Calculated properties

With HSE06, we obtain for MgTaCu2 (Pmmm) a calculated VBM–CBM gap of 0.0 eV. In experiments on ZnTe (F-43m), the band gap is 2.26 eV (bulk). With DD-r2SCANH, we obtain for ZnTe (F-43m) a calculated VBM–CBM gap of 2.5 eV. Calculations on InGa3P3Bi (R3m) with HSE06 yield a calculated VBM–CBM gap of 0.0 eV. Calculations on ZrSi₂Ge₃ (P3m1) with HISS+SOC yield a calculated VBM–CBM gap of 0.3 eV. With r²SCAN, we obtain for TaV₂Mo₅ (I4/mmm) (at the lattice parameters of TaNb₂Mo₅) a calculated VBM–CBM gap of 0.0 eV. With HSE06, we obtain for Cd₂Si₂PSbAs₂ (C2) (uniaxial [010] strain of +2%, laterally clamped) a calculated VBM–CBM gap of 1.2 eV. With HSE06, we obtain for Mg₂Pb₃S₅ (R-3m) (uniaxial [1-100] strain of -1%) a calculated VBM–CBM gap of 0.6 eV. Calculations on KNa2TlBr4 (P2/m) with r²SCAN yield a calculated VBM–CBM gap of 3.8 eV. Calculations on BaMg₂O₃ (Immm) (under an applied pressure of 4 GPa) with HSE06 yield a calculated VBM–CBM gap of 4.7 eV. Calculations on Y₃RhAl₃Sn₂ (P-62m) with r²SCAN yield a calculated VBM–CBM gap of 0.0 eV. Calculations on Mg₂SiGeSb₄ (I-4) with HSE06 yield a calculated VBM–CBM gap of 1.1 eV. In experiments on BeSe (F-43m), the band gap is 4.2 eV. With r2SCANh, we obtain for zinc-blende BeSe (F-43m) a calculated VBM–CBM gap of 3.6 eV. With r²SCAN, we obtain for Mg₄SeTe₃ (Pm) a calculated VBM–CBM gap of 2.7 eV. With GW (G0W0 from PBE), we obtain for CdZn2STe2 (Imm2) a calculated VBM–CBM gap of 1.6 eV. Measurements on GaAl3N4 (alloy, P63mc) find a band gap of 5.2 eV (film, doped, 295 K, photoluminescence). With r²SCAN, we obtain for GaAl₃N₄ (P3m1) (uniaxial [0001] strain of -1.2%) a calculated VBM–CBM gap of 4.0 eV. As measured, BaTiO3 (P4mm) has a band gap of 3.3 eV (n-type). With HISS+SOC, we obtain for tetragonal BaTiO₃ ((110) plane strained biaxially by -2.4%, remaining dimensions unchanged) a calculated VBM–CBM gap of 4.1 eV. Measurements on Mg2GeO4 (spinel, Fd-3m) find an optical gap of 5.1 eV (film, spectroscopic ellipsometry). With HSE06, we obtain for Mg₂GeO₄ (Cmc2₁) (under an applied pressure of 5 GPa) a calculated VBM–CBM gap of 5.6 eV. With rev-vdW-DF2, we obtain for Ba₂NF (R-3m) a calculated VBM–CBM gap of 0.9 eV. Experimentally, LaScO3 (Pnma) has a band gap of 6.0 eV (onset of optical conductivity). Calculations on LaScO3 (R3c) with HSE06 yield a calculated VBM–CBM gap of 5.9 eV. Calculations on Rb₂AuBr (R-3m) (at the lattice parameters of Rb₂AuCl) with PBEsol yield a calculated VBM–CBM gap of 2.8 eV. With HSE06, we obtain for ScGaSe₂Te (Imm2) (remark: doubtful) a calculated VBM–CBM gap of 0.3 eV. Calculations on Sr2AlNbO6 (Fm-3m) (+2% biaxial strain in the (001) plane) with PBE0 yield a calculated VBM–CBM gap of 5.1 eV. With LDA, we obtain for Sn₂PbSi (P-6m2) (uniaxial [0001] strain of -1%) a calculated VBM–CBM gap of 0.0 eV. With HISS, we obtain for CsKLi₂Te₂ (P4mm) a calculated VBM–CBM gap of 3.2 eV. Calculations on NaLiNb₂O₄ (P-6m2) (2/2 SL) with HSE06 yield a calculated VBM–CBM gap of 2.4 eV. With MS2, we obtain for Be₄IrIn (F-43m) a calculated VBM–CBM gap of 0.2 eV. Calculations on HfW₂O₈ (P-3m1) with rVV10 (remark: doubtful: it relaxed to a cell whose proportions differ from the given one's by over 8%) yield a calculated VBM–CBM gap of 3.7 eV. As measured, MgTe (F-43m) has a band gap of 3.6 eV. With HSE06, we obtain for MgTe (F-43m) a calculated VBM–CBM gap of 3.3 eV. When SrS2 (C2/c) is measured, the band gap is 2.47 eV (nanostructure, diffuse reflectance). Calculations on SrS₂ (I4/mcm) (under an applied pressure of 4.5 GPa) with LDA yield a calculated VBM–CBM gap of 1.0 eV. Calculations on GeSi₃ (P-4m2) ((001) biaxial strain, ε = +0.75%) with r²SCAN yield a calculated VBM–CBM gap of 0.6 eV. As measured, LiAlSe2 (Pna21) has a band gap of 3.6 eV (powder, optical band gap). With HISS, we obtain for LiAlSe₂ (I-42d) a calculated VBM–CBM gap of 4.3 eV. Calculations on HgPbS (P3m1) (at the lattice parameters of HgSnS) with HSE06 yield a calculated VBM–CBM gap of 0.0 eV.